At the PET-OMAD-S (machine-learned potential) level, Pd2Ni4ZnCd5 (I4/mmm) (remark: without LO-TO splitting) shows a top zone-centre optical mode of 232 cm⁻¹.
At the WC level, Sr4Sb2O (I4mm) (remark: doubtful: it includes the strain energy of another functional's geometry) shows a heat of formation of -1.6 eV/atom.
According to PET-OMAD-S (machine-learned potential), Sr4Br7Cl (P-43m) has a GH of 10.30 GPa, an isotropic Young's modulus in the Voigt–Reuss–Hill (VRH) scheme of 27.90 GPa, a maximum zone-centre vibrational frequency of the computational cell of 139.5 cm⁻¹, an energy relative to the composition-weighted average of SrCl2 and SrBr2 in their Fm-3m forms of 5.844 meV/atom, a νH of 0.354 and a polycrystalline longitudinal sound velocity of 3.332 km/s.
According to DFT-HSE06, Tl2PdF3Br (Amm2) has a theoretical band-gap energy of 2.9 eV.
At the DFT-HSE06 level, Ta2Pb (I4/mmm) (-3.6% biaxial strain in (110), no Poisson relaxation) (remark: without LO-TO splitting) shows a top zone-centre optical mode of 195 cm⁻¹.
At the r2SCAN+D3(BJ)+SOC level, TaNbRu (Fmm2) shows a V/N of 16 Å3/atom.
In the lab, SrTiO3 (Pm-3m) shows a volume of 11.91 Å³/atom (diffraction). At the DFT-PBEsol level, SrTiO3 (R3c) shows a V/N of 12 Å3/atom.
According to DFT-PBEsol, Ba2Ta2O7 (Imma) (+1.2% shear strain between [001] and [010]) (remark: without LO-TO splitting) has a top zone-centre optical mode of 842 cm⁻¹.